NbW4V5 intermetallic in P4/mmm, tetragonal by PET-OMat-S (machine-learned potential) (remark: without LO-TO splitting) → highest zone-center phonon 298 cm⁻¹
C3H9In in P42/n, at 3 GPa by vdW-DF-cx → electron effective mass 0.81 electron masses
indium aluminum gallium selenide (In2AlGaSe4) in P1, triclinic, -0.8% isotropic strain within the (010) plane by PBEsol → hole mass (harmonic mean over directions) 0.298 m_e, energy relative to the unstrained cell 0.624 meV/atom, mean in-plane stress, positive in tension -0.451 GPa
C4H6O2 in P2_1/c, monoclinic, 6 GPa by HSE06+D3 → theoretical band gap 6.53 eV
LiNi5 in Cmmm by MS0 (remark: doubtful: it includes the strain energy of another functional's geometry) → energy relative to the P-62m structure -36.93 meV/atom
PbZnSSe in R-3m, rhombohedral by r2SCAN → density 7.134 g/cm³, mean distance to the nearest neighbour 2.763 Å, lattice constant a 3.940 Å, lattice constant c 39.85 Å, mean distance from the Zn site to its 6 nearest neighbours 2.672 Å
α-SeO2 by HSE06+D3 → theoretical band gap 5.10 eV
BI3 in P6_3/m, hexagonal by HSE06+D3 → theoretical smallest direct gap 4.037 eV, hole mass (harmonic mean over directions) 2.255 m_e
Fe2Pd9Bi intermetallic in I4/mmm, tetragonal by r2SCAN (remark: not the ground state) → magnetic moment 0.76 μB per atom
Ag2Au6GeSb in C2, monoclinic, lattice parameters set to Ag2Au6InSb values by AM05 → density of states within about 0.2 eV of the Fermi level 0.256 states/eV per atom
SrCd2Sn2 intermetallic in P2_1/m, monoclinic, lattice parameters set to SrZn2Sn2 values by LDA → density of states within about 0.2 eV of the Fermi level 0.160 states/eV per atom
Fe12Co3Ni intermetallic in Pm-3m, cubic by SOGGA → volume 10.9 Å³ per atom
Sc3AsSeS in Imm2, -1.5% biaxial strain in the (001) plane, other dimensions held by MS-B86bl → density of states within about 0.2 eV of the Fermi level 0.431 states/eV per atom, energy relative to the unstrained cell 7.167 meV/atom, mean in-plane stress, positive in tension -3.351 GPa
Cs2Hg2Te3 in C2/m, +4.5% shear strain between [100] and [010] by PBEsol → energy relative to the unstrained cell 2.598 meV/atom, shear stress 0.438 GPa
BaGaBO4 in Pnma, orthorhombic by GW (G0W0@r2SCAN) → theoretical band gap 5.75 eV
strontium zirconium tin oxide (Sr4Zr3SnO12) in P4/mmm, tetragonal, 2 GPa by PBEsol → electron effective mass 0.56 electron masses
Zn3Sn3S4Se2 in C2/m, monoclinic by PET-MAD-S 1.6 (machine-learned potential) → bulk modulus 56 GPa
rock-salt InP in Fm-3m by PET-MAD-S 1.6 (machine-learned potential) → volume 20.7 Å³ per atom; vs lab value: InP (F-43m): volume 25.03 Å³/atom (diffraction)
BaLuP2O8 in P-3m1, trigonal by HSE06 → density of states within about 0.4 eV of the Fermi level 0.663 states/eV per atom
hafnium titanium tantalum silicide (Hf3TiTa4Si4) in Amm2, orthorhombic, -1% [010] uniaxial strain by LDA → density of states within about 0.4 eV of the Fermi level 0.512 states/eV per atom
C6NH6Br3 in P21/m, -3% biaxial strain in the (001) plane by vdW-DF-cx → electron effective mass 2.92 electron masses
rhodium arsenide (RhAs) in P6_3/mmc, hexagonal, lattice parameters set to CoAs values by rSCAN → theoretical band gap 0.00 eV; vs lab value: unstrained RhAs (B31, Pnma): band gap 0 eV (a metal, no gap)
iron cobalt germanide (Fe2Co3Ge) in P-3m1, trigonal by r2SCAN → volume 11.6 Å³ per atom
TiSe2 in Pnma by LDA (remark: doubtful: it includes the strain energy of another functional's geometry) → energy relative to the R-3m structure 56.58 meV/atom